InRuNbSc (P4mm) was studied in PET-MAD-S 1.6 (machine-learned potential), where its single-crystal elastic constant C44 equals 52.93 GPa, its νH equals 0.281, its vL (polycrystal) equals 4.674 km s⁻¹, its polycrystalline transverse sound velocity equals 2.582 km s⁻¹ and its θD^el equals 322.6 K.

C7H8N4S (P2_1) ((001) in-plane biaxial strain of -3%) was studied in DFT (LDA), where its theoretical band gap equals 2.51 eV.

Within hybrid DFT (HSE06), GaNiZr (P6_3/mmc) is found to have a theoretical band gap of 0.00 eV.

Within DFT (LDA), AlB2-type CrB2 is found to have an atomic volume of 7.1 A^3/atom. In experiments on it, the volume is 7.82 Å³/atom (diffraction).